formula; space group; method; computed Eg [eV]; measured
As3Cs2MoTc2; Amm2; r²SCAN+rVV10; 0.00; -
LiO6RuU; P-31c; r²SCAN+U; 1.04; -
CuS4Ta2; P3m1; r²SCAN+rVV10; 0.00; -
post-perovskite CaIrO3; -; DFT-PBE; 0.00; band gap = 0.34 eV (post-perovskite, resistivity)
F2FeO6S2; P1; r²SCAN+U; 3.44; -
AlNaPo2; I4/mcm; HSEsol; 1.45; -
Al2HgS4; Fd-3m; GW (G0W0@r²SCAN); 2.74; -
Cl4Cs2ITl; P4/mmm; DFT-HSE06; 2.43; -
Lu3N2O4Ta; P1; DFT-HSE06; 4.37; -
BaHg2Te4Zn; I-42m; DFT-HSE06; 0.00; -
PtTiZn2; F-43m; DFT-r2SCAN; 0.00; -
AlVO4; C2221; r²SCAN+U; 3.78; -